Task: estimate the mBJ result for Au1 Cu1 Na2 O4 [Amm2].
Answer: calculated band gap 1.58 eV

Q: What does GGA-PBE give for Ge1 O6 Ti2 [C2]?
A: The bulk modulus is 12 GPa.

Task: estimate the LDA result for Al2 As1 In1 Sb2 [Cm].
Answer: energy of formation -0.23 eV per atom

Q: What does AM05 give for fcc Fe (remark: not the ground state; doubtful)?
A: The volume is 9.8 Å³ per atom.
In the lab, Fe (Fm-3m) shows a volume of 11.58 Å³/atom (diffraction).

Q: What does SevenNet-l3i5 (machine-learned potential) give for ordered Ga₀.₇₅Al₀.₂₅P [P3m1]?
A: The volume is 20.9 Å³ per atom.

Task: estimate the GGA-PBEsol result for C4 Nb1 Zr3 [Pm-3m].
Answer: density of states within about 0.2 eV of the Fermi level 0.231 states/eV per atom, shear modulus (Hill average) 185.8 GPa, Young's modulus (Hill average) 448.9 GPa, elastic constant C11 543.3 GPa, elastic constant C12 112.8 GPa and elastic constant C44 168.4 GPa

Q: What does PET-MAD-S 1.6 (machine-learned potential) give for ordered Sn₀.₅Ge₀.₅ [R-3m]?
A: The volume is 29.5 Å³ per atom.

Q: What does RPBE give for Ag1 In1 [P-6m2] (uniaxially strained by +2.25% along [11-20], zero transverse strain) (remark: without LO-TO splitting)?
A: The top optical phonon is 133 cm⁻¹.

Q: What does rev-vdW-DF2 give for ordered Sn₀.₇₅Ge₀.₂₅O [Cm] (pressure: 2 GPa)?
A: The longest distance from Ge to its first shell of neighbours is 1.951 Å and the change in volume is -6.041 %.

Task: estimate the PET-OMat-S (machine-learned potential) result for Ga2AlAs3 [Imm2] (+4.5% biaxial strain in the (001) plane, other dimensions held) (remark: without LO-TO splitting).
Answer: top optical phonon 309 cm⁻¹

Task: estimate the LDA result for I1 Sc1 Se2 Sn1 [I-4m2] (uniaxial strain ε = +3% along [001]).
Answer: volume 32.0 Å³ per atom

Task: estimate the SevenNet-0+D3(BJ) (machine-learned potential) result for In1 Li1 O2 [P4₁2₁2].
Answer: elastic constant C44 24.24 GPa, Poisson's ratio (Hill average) 0.354, longitudinal speed of sound in a polycrystal 4.518 km/s, transverse speed of sound in a polycrystal 2.147 km/s and elastic Debye temperature 301.6 K

Q: What does r²SCAN give for ordered Ga₀.₄Al₀.₆As [R3m]?
A: The mean electron mass is 0.10 electron masses.

Q: What does GGA-PBEsol give for V₂AlC MAX phase [P6₃/mmc] (uniaxially strained by +3% along [0001], zero transverse strain)?
A: The density of states within about 0.2 eV of the Fermi level is 0.576 states/eV per atom, the energy relative to the unstrained cell is 10.75 meV/atom and the uniaxial stress, positive in tension is 9.437 GPa.

Task: estimate the PET-OMAD-S (machine-learned potential) result for As6 Ca5 Ga2 [Pbam].
Answer: energy of formation -0.97 eV per atom

Q: What does GGA-PBEsol give for Pb8S7Se [P2/m] (-0.75% biaxial strain in the (001) plane) (remark: doubtful: the gap is so narrow that the bands may be crossed or inverted)?
A: The calculated band gap is 0.05 eV.